First-principles data

compound & space group & case & functional & remark & highest zone-center phonon [cm⁻¹] & experiment \\
\hline
Ga7AlN8 & R3m & - & r²SCAN & without LO-TO splitting & 807 & - \\
rhombohedral SnZnSe₂ & R3m, No. 160 & - & rVV10 & without LO-TO splitting & 224 & - \\
monoclinic Ca₂HfZrSbP₃ & Pm, No. 6 & pressurized to 4 GPa & GGA-PBEsol & without LO-TO splitting & 342 & - \\
cubic HfTi₃CN₃ & Pm3̄m, No. 221 & - & HSE & without LO-TO splitting & 622 & - \\
monoclinic ZrTiTe₄ & C2/m, No. 12 & ε = +2.4% along [100], all other strain components zero & rVV10 & without LO-TO splitting & 223 & - \\
LaNbO4 & I41/amd & - & HSE & without LO-TO splitting & 895 & LaNbO4 (C2/c): highest zone-centre phonon = 803 cm⁻¹ (at room temperature, by Raman spectroscopy, on a polycrystal) \\
LaPtAuIn & R3m & - & GGA-PBEsol & without LO-TO splitting & 162 & - \\
Al2SnO5 & Cmcm & - & rigid-ion Morse (force field) & without LO-TO splitting & 930 & - \\